[GGA-PBE] Cd1 F3 Rb1 (Pm-3m, No. 221): density = 4.636 g/cm³, mean distance to the closest neighbouring atom = 2.438 Å, a = 4.503 Å, ⟨dNN⟩ (Rb site, 12-fold coordination) = 3.184 Å; vs observed: density = 4.971 g/cm³ (perovskite (cubic), 298 K, X-ray), a = 4.398 Å (cubic perovskite, x-ray diffraction)
[rev-vdW-DF2] Pt1 Sn4 Te10 (P-3m1, No. 164): density = 7.234 g/cm³, mean distance to the closest neighbouring atom = 2.980 Å, a = 4.234 Å, lattice constant c = 28.77 Å, ⟨dNN⟩ (Te site, 3-fold coordination) = 2.981 Å
[GGA-PBE] O4 Ti1 W1 (Cmmm, No. 65): density = 7.379 g/cm³, mean distance to the closest neighbouring atom = 1.992 Å, a = 6.685 Å, b-axis lattice constant = 6.926 Å, lattice constant c = 2.875 Å, ⟨dNN⟩ (Ti site, 6-fold coordination) = 1.997 Å
[r²SCAN] Hg5 S4 Se4 Zn3 (Cm, No. 8): density = 6.778 g/cm³, mean distance to the closest neighbouring atom = 2.493 Å, a = 27.39 Å, b-axis lattice constant = 4.119 Å, lattice constant c = 7.165 Å, angle between the a and c axes of the conventional cell = 95.15 °
[GGA-PBE] Cd1 Hg1 S1 Te1 (R3m, No. 160): density = 6.243 g/cm³, mean distance to the closest neighbouring atom = 2.657 Å, a = 4.458 Å, lattice constant c = 43.82 Å, ⟨dNN⟩ (Cd site, 4-fold coordination) = 2.733 Å
[GGA-PBE] Fe2 Mn1 Pt9 (P4/mmm, No. 123): density = 17.73 g/cm³, mean distance to the closest neighbouring atom = 2.754 Å, a = 3.913 Å, lattice constant c = 11.76 Å, ⟨dNN⟩ (Pt site, 12-fold coordination) = 2.768 Å
[GGA-PBE] Se2 Sn1 (I-42d, No. 122): density = 4.429 g/cm³, mean distance to the closest neighbouring atom = 2.577 Å, a = 6.295 Å, lattice constant c = 10.47 Å, ⟨dNN⟩ (Sn site, 4-fold coordination) = 2.577 Å; vs observed: Se2 Sn1 (trigonal, P-3m1): density = 6.01 g/cm³
[GGA-PBE] TcO3 (Pm-3m): density = 4.583 g/cm³, a = 3.753 Å, ⟨dNN⟩ (Tc site, 6-fold coordination) = 1.877 Å
[GGA-PBE] double perovskite Ba2MgWO6 (Fm-3m), -4.5% uniaxial strain along [001]: density = 7.149 g/cm³, mean distance to the closest neighbouring atom = 2.127 Å, minimum first-shell distance around O = 1.915 Å, maximum distance from O to its first-shell neighbors = 2.192 Å, ⟨ε⊥⟩ = 1.522 %
[GGA-PBEsol] Fe1 Ga4 Mn1 O8 (F-43m, No. 216), -3.6% uniaxial strain parallel to [110] (remark: not the ground state): density = 5.850 g/cm³, mean distance to the closest neighbouring atom = 1.982 Å, minimum first-shell distance around O = 1.974 Å, maximum distance from O to its first-shell neighbors = 2.036 Å, ⟨ε⊥⟩ = 1.169 %
[PBE+D3(BJ)] As3 B2 Sc1 (P-3m1, No. 164), under 4.5 GPa: density = 5.441 g/cm³, mean distance to the closest neighbouring atom = 2.189 Å, Sc-site bond distance averaged over the first neighbor shell = 2.620 Å
[GGA-PBEsol] Al (Fm-3m): density = 2.768 g/cm³, a = 4.016 Å; vs observed: density = 2.6989 g/cm³ (99.996% pure), a = 4.049 Å (fcc, powder XRD)